First-principles data

crystal & space group & system & method & remark & result & experiment \\
\hline
GaAlSTe2 & #9 & - & PBEsol & - & longitudinal wave speed cL in a polycrystal 3.275 km s⁻¹; aggregate shear-wave velocity VS 1.953 km s⁻¹; Debye temperature from elastic constants 211.4 K & - \\
MgCdSTe & #25 & (100) biaxial strain, ε∥ = -2.25%, ε⊥ = 0 & PBEsol & doubtful & εs 8.9 & - \\
MgHg2MnTe4 & P-4m2 & - & WC & not the ground state & net spin moment 0.62 μ_B/atom & - \\
KTaO3 & Pm-3m & +1.5% biaxial strain in the (110) plane & PET-MAD-S 1.6 (machine-learned potential) & - & energy difference ΔE with respect to the unstrained lattice 6.407 meV per atom; mean in-plane stress σ∥ (positive = tensile) 5.274 GPa & - \\
MgZn5O6 (magnesium zinc oxide) & #164 & - & rigid-ion Morse (force field) & - & softest optical mode frequency at q = 0 (negative if unstable) 81.71 cm-1 & - \\
Mo-Ir-Ni compound Mo2IrNi & #47 & - & PBEsol & - & formation energy per atom -0.16 eV atom⁻¹ & - \\
ZnCd2SeTe2 & #119 & +3.6% shear deformation between [001] and [100] & rev-vdW-DF2 & - & softest optical mode frequency at q = 0 (negative if unstable) -62.22 cm-1 & - \\
SnPb6Si (tin lead silicide) & #156 & - & r2SCAN & - & calculated band gap 0.00 eV & - \\
CuSrSeF & #129 & same cell size and shape as SrCuSF & r2SCAN & - & calculated smallest direct gap 2.167 eV & CuSrSeF (P4/nmm): optical gap = 2.8 eV (at an unstated temperature, by optical transmission, on a film) \\
Y-Rh-In compound YRhIn2 & #63 & - & HSE06 & - & atomic volume 21.6 A^3/atom & - \\
RuCu3Al4 & P4/mmm & - & PBEsol & without LO-TO splitting & ω_max(Γ) 415 cm-1 & - \\
Ag-Pt compound AgPt3 & #47 & - & PBEsol & - & atomic volume 15.3 A^3/atom & AgPt3 (Pm-3m): volume = 14.83 Å³/atom (diffraction) \\